DFT results

r2SCAN+D3(BJ) gives Bi3InSe6 (R-3m, #166) (ordered, space group R-3m, 17% unlike pairs) a volume of 28.1 Å³/atom. PET-OMat-S (machine-learned potential) predicts that AlInB8P6Sb4 (Pm) (+2% uniaxial strain along [010]) has a volume of 16.7 Å³/atom. GGA-PBEsol predicts that Sc5Sb (Cmmm) (at 0.5 GPa) has a volume of 22.2 Å³/atom. MEAM (force field) gives γ′-Pt3Al ((110) plane strained biaxially by -1.6%) a volume of 14.3 Å³/atom. r²SCAN predicts that HfRuGe (P-6m2, #187) has a volume of 16.5 Å³/atom. HSE gives TaNO (C2/m, #12) ((100) plane strained biaxially by +1.6%) a volume of 13.6 Å³/atom. As measured, unstrained TaNO (C2/m) has a volume of 13.51 Å³/atom (diffraction). r²SCAN gives TaWMo4RuIr (Pmm2, #25) a volume of 15.6 Å³/atom. r²SCAN predicts that Ca2AuO2I (R-3m, #166) ((10-10) plane strained biaxially by -0.75%) has a volume of 21.4 Å³/atom.